{"formula": "tetragonal BaCaTi2O6", "sg": "P4mm, no. 99", "xc": "PBEsol+U", "volume per atom [Å^3/atom]": 12.2}
{"formula": "trigonal LaScAl2O6", "sg": "P-3m1, no. 164", "xc": "DFT (r2SCAN)", "calculated min. direct gap [eV]": 4.232}
{"formula": "TaNbAsP", "sg": "Pc", "case": "-0.8% biaxial strain in the (010) plane", "xc": "DFT-PBE", "calculated band gap [eV]": 0.00}
{"formula": "LiGa", "sg": "Fd-3m", "xc": "DFT (LDA)", "DOS within ~0.2 eV of EF [states/eV per atom]": 0.184, "Fermi-surface average of vF [10⁵ m/s]": 5.541}
{"formula": "trigonal NiZnSn2", "sg": "P-3m1, no. 164", "case": "-1% biaxial strain in the (0001) plane", "xc": "DFT (LDA)", "DOS(EF) [states/eV per atom]": 0.369, "Fermi-surface average of vF [10⁵ m/s]": 9.251, "strain energy [meV per atom]": 2.636, "mean biaxial stress (tension positive) [GPa]": -2.291}
{"formula": "TiAl3-type TaPd3", "xc": "DFT-PBE", "DOS within ~0.2 eV of EF [states/eV per atom]": 0.357, "Fermi-surface average of vF [10⁵ m/s]": 5.334}
{"formula": "SnPtSe4", "case": "nanosheet, -1.2% biaxial strain in its plane", "xc": "DFT-PBE", "calculated band gap [eV]": 0.86}
{"formula": "monoclinic AuScO3", "sg": "C2/c, no. 15", "xc": "DFT-PBE", "formation energy [eV/atom]": -1.72}
{"formula": "rhombohedral LiCa3VO6", "sg": "R-3c, no. 167", "xc": "PBE+U", "largest local spin magnetic moment μ_spin [μ_B]": 0.000}
{"formula": "cubic manganese(IV) oxide", "sg": "Fm-3m, no. 225", "experiment": "MnO2 (rutile, P42/mnm): ordered moment 2.34 μB (for Mn, neutron scattering)", "xc": "DFT-PBEsol", "DOS within ~0.2 eV of EF [states/eV per atom]": 0.344, "Fermi-surface average of vF [10⁵ m/s]": 3.139, "spin polarization P close to the Fermi level [%]": 69.07, "largest local spin magnetic moment μ_spin [μ_B]": 3.105, "energy relative to the Fd-3m phase [meV per atom]": 321.1}
{"formula": "tetragonal Cs4TiSnCl12", "sg": "P4/mmm, no. 123", "xc": "DFT (r2SCAN)", "calculated min. direct gap [eV]": 2.654}
{"formula": "tetragonal Sr2HfNbO6", "sg": "P4/mmm, no. 123", "xc": "DFT-PBEsol", "lowest optical phonon frequency at Γ (imaginary shown as negative) [1/cm]": 43.47}
{"formula": "LuYTi2O6", "sg": "P4/mmm", "case": "on the lattice of LuYAl2O6", "xc": "DFT (r2SCAN)", "DOS within ~0.2 eV of EF [states/eV per atom]": 0.316}
{"formula": "3C-carborundum", "sg": "F-43m, no. 216", "experiment": "smallest direct gap 6.0 eV (3C, 298 K)", "xc": "HSE06@PBE", "calculated min. direct gap [eV]": 5.745}
{"formula": "cubic MgAg2In", "sg": "Fm-3m, no. 225", "xc": "DFT-PBE", "density [g/cm³]": 7.611, "average distance from each atom to its closest neighbor [Å]": 2.930, "length of lattice vector a [Å]": 6.766, "average distance from the In site to its 8 nearest neighbors [Å]": 2.930}
{"formula": "orthorhombic HfZr2GeS8", "sg": "Pmm2, no. 25", "xc": "RPBE", "electron effective mass [mₑ]": 0.40}
{"formula": "tetragonal Ba3Y2O6", "sg": "I4/mmm, no. 139", "xc": "DFT-PBEsol", "density [g/cm³]": 5.689, "average distance from each atom to its closest neighbor [Å]": 2.275, "length of lattice vector a [Å]": 4.342, "average distance from the Y site to its 5 nearest neighbors [Å]": 2.188}
{"formula": "orthorhombic MgZn2S3", "sg": "Pmm2, no. 25", "xc": "SevenNet-0 (machine-learned potential)", "volume per atom [Å^3/atom]": 21.2}
{"formula": "trigonal GaAlNP", "sg": "P3m1, no. 156", "xc": "PET-OMat-S (machine-learned potential)", "formation energy [eV/atom]": -0.51}
{"formula": "h-boron nitride", "case": "at 1 GPa", "experiment": "BN (hexagonal, AA' stacking, P63/mmc) at ambient pressure: highest zone-centre phonon 1367 cm⁻¹ (infrared spectroscopy)", "xc": "rev-vdW-DF2", "remark": "without LO-TO splitting", "highest-frequency Γ mode without LO–TO splitting [1/cm]": 1352}
{"formula": "orthorhombic tridymite (silicon dioxide)", "sg": "C2221, no. 20", "experiment": "volume 15.08 Å³/atom (diffraction)", "xc": "PET-OMAD-S (machine-learned potential)", "volume per atom [Å^3/atom]": 15.3}
{"formula": "AuCu2Co", "sg": "F-43m", "xc": "SevenNet-l3i5 (machine-learned potential)", "volume per atom [Å^3/atom]": 13.4}
{"formula": "γ′-TaCo3", "xc": "DFT-PBE", "DOS within ~0.2 eV of EF [states/eV per atom]": 0.975, "Fermi-surface average of vF [10⁵ m/s]": 2.529, "Hill shear modulus [GPa]": 141.1, "Hill-averaged Young's modulus [GPa]": 355.7, "stiffness matrix element C11 [GPa]": 381.8, "stiffness matrix element C12 [GPa]": 180.8}
{"formula": "trigonal GeSi2", "sg": "P3m1, no. 156", "case": "+2% uniaxial strain along [0001], other dimensions held", "xc": "HSE06@PBE", "calculated band gap [eV]": 1.06}